DFT results

NiPd3O4 (Fmmm) by PET-OMAD-S (machine-learned potential) => V/N 11.6 Å³/atom
cubic barium aluminum niobate (#225) by PBEsol (remark: without LO-TO splitting) => highest-frequency Γ mode without LO–TO splitting 760 cm-1
monoclinic GaIn3Te2S2 (#8) by HSE06+D3(BJ) => heat of formation -0.50 eV atom⁻¹
rhombohedral Al4C3 (R-3m), +1.5% biaxial strain in the (11-20) plane by r2SCAN => V/N 11.7 Å³/atom [experiment: unstrained Al4C3 (R-3m): volume 11.42 Å³/atom (diffraction)]
tetragonal MgNa2SiS4 (#121) by HSE06+BSE => refractive index n at 589 nm with electron-hole interaction 2.366
rhombohedral ZrNiF6 (#148) by PBEsol+SOC => largest local magnetic moment (spin contribution) 1.710 μ_B, maximum on-site orbital magnetic moment (absolute value) 0.167 μ_B
monoclinic zirconium tetrabromide (#13) by B3PW91 => calculated band gap 4.37 eV
tetragonal ScY2Al (#123) by HSE06 (remark: without LO-TO splitting) => highest-frequency Γ mode without LO–TO splitting 232 cm-1
Al4P2AsSb (P3m1) by r2SCAN (remark: doubtful) => κph ∥ c at 300 K 21.60 W/m-K
rhombohedral Pb2RuSrO6 (#148) by SevenNet-l3i5 (machine-learned potential) (remark: without LO-TO splitting) => highest-frequency Γ mode without LO–TO splitting 607 cm-1
monoclinic AgCu2SbTe4 (#12) by r2SCAN => density ρ 7.018 g/cc, average nearest-neighbor distance ⟨dNN⟩ 2.722 Å, a 11.37 Å, cell length b 8.226 Å, unit cell dimension c 4.387 Å, interaxial angle β in the conventional cell 90.75 degrees
hexagonal silver aluminate (#194), applied [11-20]–[0001] shear of +1.12% by PBEsol => strain energy per atom 0.080 meV atom⁻¹, τ 0.221 GPa